With SCAN, we obtain for CuAl$_{7}$ in P-1, #2 (constrained to the AgAl$_{7}$ lattice) a density of states within about 0.2 eV of the Fermi level of 0.347 states/eV per atom.
Calculations on Pb$_{4}$CdSnS$_{6}$ in P-3m1, #164 with DFT-PBEsol yield a formation energy of -0.54 eV per atom.
Calculations on beta-nickel monoaluminide (uniaxial [110] strain of -2%) with mBEEF yield a density of states within about 0.2 eV of the Fermi level of 0.391 states/eV per atom, a mean Fermi velocity of 7.365 10⁵ m/s, an energy relative to the unstrained cell of 4.375 meV/atom and a uniaxial stress, positive in tension of -5.816 GPa.
With MACE-MPA-0 (machine-learned potential), we obtain for Pb$_{4}$ZnSSe$_{4}$ in R3m, #160 a formation energy of -0.44 eV per atom.
With DFT (r2SCAN), we obtain for Si$_{4}$C$_{3}$Ge in P-43m, #215 a density of states within about 0.2 eV of the Fermi level of 0.111 states/eV per atom.
With r2SCAN+D3(BJ), we obtain for LuScO2BrCl in Pmm2 a lowest optical phonon at the zone centre (negative if imaginary) of 35.48 cm⁻¹.
With hybrid DFT (HSE06), we obtain for Co$_{2}$HfGa in P4/mmm, #123 (+1.5% (001) biaxial strain) a lowest optical phonon at the zone centre (negative if imaginary) of 104.8 cm⁻¹.
Calculations on PbBi$_{2}$SnO$_{6}$ in R3, #146 with hybrid DFT (HSE06) yield a lowest optical phonon at the zone centre (negative if imaginary) of 66.78 cm⁻¹.
Calculations on Li$_{2}$PbGeS$_{4}$ in I-42m, #121 (constrained to the Li$_{2}$PbGeSe$_{4}$ lattice) with SOGGA11-X yield a calculated band gap of 4.64 eV. In the lab, unstrained Li2PbGeS4 (I-42m) shows an optical gap of 2.41 eV (reported as an indirect gap, at an unstated temperature).
Calculations on InGa$_{2}$Al$_{2}$Sb$_{5}$ in R3m, #160 with DFT-PBEsol yield a volume of 30.0 Å³ per atom.
With rMS-RPBEl, we obtain for BaSr$_{5}$Mg$_{2}$Ag$_{4}$ in I4/mmm, #139 a density of states within about 0.4 eV of the Fermi level of 0.766 states/eV per atom.
With MS0, we obtain for Sn$_{2}$Ge$_{3}$S$_{2}$Se$_{3}$ in R3m, #160 (remark: doubtful: it includes the strain energy of another functional's geometry) a formation energy of -0.20 eV per atom.
Calculations on BaGaSiF in P4/nmm, #129 with v2-sregTM (remark: doubtful) yield a density of states within about 0.2 eV of the Fermi level of 0.109 states/eV per atom.
With PBEsol+DMFT, we obtain for NiCu in Pmmn, #59 a largest lasting moment of a d shell in the paramagnet of 0.262 μB, a largest instantaneous moment of a d shell of 1.002 μB and a mass enhancement of the quasiparticles of 2.036.
Calculations on CoIn$_{4}$ in Pm-3m, #221 with SOGGA yield a formation energy of 0.08 eV per atom.
Calculations on Rb2SrCdCl6 in Fm-3m with DFT (r2SCAN) yield a volume of 31.9 Å³ per atom.